cubic GeSe | r2SCAN+D4 | volume: 21.9 Å³ per atom; vs measured: GeSe (Pnma): volume = 22.91 Å³/atom (diffraction)
LiSi2N3 in Cmc2_1, #36 | r2SCAN+rVV10 | volume: 9.6 Å³ per atom
TlAgS in Pnma | r2SCAN+rVV10 | volume: 22.2 Å³ per atom
Co2Ge3Te3 in R-3, #148 | r2SCAN+rVV10 | volume: 20.5 Å³ per atom
TeO2 in P6_2, #171 | HSE06 | volume: 18.1 Å³ per atom; vs measured: TeO2 (P41212): volume = 14.70 Å³/atom (diffraction)
CaIn2Te in I4/mmm, #139 | r2SCAN+rVV10 | volume: 30.6 Å³ per atom
Ba2MgMoN4 in P3_121, #152 | r2SCAN | volume: 18.4 Å³ per atom
Na2Ba2Po2O in I4/mmm, #139 | r2SCAN | volume: 31.8 Å³ per atom
KCaICl2 in Cmcm | r2SCAN+rVV10 | volume: 31.3 Å³ per atom
BaHf(BO3)2 in R-3, #148 | r2SCAN | volume: 13.0 Å³ per atom; vs measured: BaHf(BO3)2 (R3c): volume = 13.00 Å³/atom (295 K, diffraction)
RbAgF3 in I4/mcm, #140 | r2SCAN | volume: 16.5 Å³ per atom; vs measured: volume = 16.94 Å³/atom (diffraction)
TlYTe2 in R3m | r2SCAN+rVV10 | volume: 34.4 Å³ per atom
RbMgSF in P6_3mc, #186 | r2SCAN+rVV10 | volume: 23.1 Å³ per atom
NaVMoO6 in Pc, #7 | r2SCAN | volume: 12.2 Å³ per atom
NiAs-type RhTe | PBEsol | volume: 19.5 Å³ per atom; vs measured: volume = 19.51 Å³/atom (diffraction)
KPdSb in Cmcm, #63 | r2SCAN | volume: 26.4 Å³ per atom
TiVSiC in P-3m1 | r2SCAN | volume: 12.0 Å³ per atom
LiSn2P2 in R-3m, #166 | r2SCAN+rVV10 | volume: 23.7 Å³ per atom
Mg7H12F2 in C2/m, #12 | HSE06 | volume: 10.5 Å³ per atom
CsCl-type AgBr in Pm-3m, #221 | r2SCAN | volume: 22.7 Å³ per atom; vs measured: AgBr (Fm-3m): volume = 24.04 Å³/atom (diffraction)
LiSrBi2Br in P4/nmm | r2SCAN+rVV10 | volume: 28.8 Å³ per atom
Rb3YF6 in R-3, #148 | r2SCAN | volume: 21.2 Å³ per atom; vs measured: Rb3YF6 (I4/mmm): volume = 20.16 Å³/atom (diffraction)
Mg4HfAl3B4 in P3m1 | r2SCAN | volume: 14.7 Å³ per atom
SrCuP in P6_3/mmc, #194 | r2SCAN | volume: 20.7 Å³ per atom